Formula & Symmetry & System & experimental value & Method & Remark & Result \\
\hline
As2 Cd2 Sr1 & P-3m1 & -2.4% (0001) biaxial strain & - & GGA-PBEsol & without LO-TO splitting & highest Γ-point phonon frequency 184 1/cm \\
NiAs-type CrTe & P63/mmc & +3.6% shear strain between [1-100] and [0001] & unstrained CrTe (NiAs type, P63/mmc): ordered moment = 2.45 μB (for Cr) & LDA (VWN) & - & DOS within ~0.2 eV of EF 0.673 states/eV per atom; spin polarization around the Fermi energy 37.79 %; maximum local spin moment 3.492 Bohr magnetons \\
Ni2 Sb2 Sr1 Zr1 & R3m & - & - & BLYP & - & atomic volume 23.6 Å^3/atom \\
Al2 Hf1 Mg1 O6 & P4/mmm & - & - & r²SCAN+rVV10 & - & reciprocal of the direction-averaged inverse hole effective mass 1.761 m_0; shear modulus (VRH average) 133.0 GPa; polycrystalline Young's modulus (Hill) 333.3 GPa; elastic modulus C11 441.6 GPa; elastic modulus C12 116.2 GPa \\
Cl1 Cs1 O3 & P21/m & - & Cl1 Cs1 O3 (R3m): density = 3.626 g/cm³ (293 K) & GGA-PBEsol & - & crystallographic density Dx 3.259 g cm⁻³; average nearest-neighbour interatomic distance 1.823 Å; unit cell dimension a 5.174 Å; b 5.972 Å; c-axis lattice parameter 7.527 Å; lattice parameter β (conventional cell) 108.5 ° \\
Cr2 Ni3 O8 & Cmce & - & - & PBE+U & - & atomic volume 10.9 Å^3/atom \\
ordered Rb0.5Li0.5TaO3 & Amm2 & - & - & revPBE & - & reciprocal of the direction-averaged inverse hole effective mass 1.614 m_0 \\
HfGeSi4N8 & Pm & - & - & GFN1-xTB (tight binding) & - & bulk modulus K 125 GPa \\
O4 Se2 Ti3 & C2 & -1.5% (001) biaxial strain & - & GGA-PBE & - & unit cell dimension a 5.827 Å; b 11.23 Å; c-axis lattice parameter 6.867 Å; crystallographic density Dx 2.708 g cm⁻³; average nearest-neighbour interatomic distance 1.941 Å; minimum distance from Se to its nearest neighbors 2.410 Å \\
Se1 Te1 W1 & - & freestanding sheet & - & GGA-PBEsol & doubtful & CBM effective mass 0.51 m_0 \\
rock-salt BaS & Fm-3m & -2% uniaxial strain along [001] & unstrained BaS (NaCl structure, Fm-3m): smallest direct gap = 3.94 eV (2 K, at X) & PW91 & - & calculated direct gap Eg,dir 2.165 eV \\
Pt1 S2 Se2 Sn1 & P3m1 & shear strain of +1.12% between the [11-20] and [0001] directions & - & PBE0@PBE & doubtful & calculated direct gap Eg,dir 2.209 eV \\
C1 Ca1 Ni3 & Pm-3m & - & - & GGA-PBE & - & bulk modulus K 145 GPa \\
As2 Ga1 K2 Na1 & Ibam & - & - & SCAN & doubtful & reciprocal of the direction-averaged inverse hole effective mass 0.457 m_0 \\
As1 Ga1 In1 N1 & P3m1 & -1% (11-20) biaxial strain & - & MACE-MPA-0 (machine-learned potential) & - & atomic volume 19.3 Å^3/atom \\
Ca1 O2 Ru1 Se1 & P4/mmm & at 10 GPa & - & r²SCAN & doubtful & spin polarization around the Fermi energy 31.56 %; maximum local spin moment 0.584 Bohr magnetons \\
omega-Hf & - & - & Hf (P63/mmc): volume = 22.35 Å³/atom (diffraction) & PET-MAD-S 1.6 (machine-learned potential) & - & atomic volume 22.0 Å^3/atom \\
MoO2 & Pnnm & on the lattice of MnO2 & - & DFT-LDA & - & calculated energy gap 0.00 eV \\
Ba3 Ge1 O5 & I4/mcm & +1.5% (001) biaxial strain & - & HSE06@PBE & - & calculated energy gap 4.37 eV \\
PbSnO2 & Cmc21 & at 4.5 GPa & - & PBE+rVV10L & - & CBM effective mass 0.23 m_0 \\
MgZn3O4 & P3m1 & +1% biaxial strain in the (0001) plane & - & GGA-PBEsol & - & wavenumber of the lowest-lying optical phonon at the Brillouin zone centre (negative if imaginary) 75.58 1/cm \\
wurtzite BN & - & -2.4% uniaxial deformation along [1-100] & - & revPBE & - & CBM effective mass 0.42 m_0 \\
Mn & Fmmm & - & - & LAK & - & net magnetization 0.00 μB per atom \\
Co1 F7 Li2 V1 & Imma & - & - & PBE+U & - & unit cell dimension a 7.638 Å; b 10.29 Å; c-axis lattice parameter 6.867 Å \\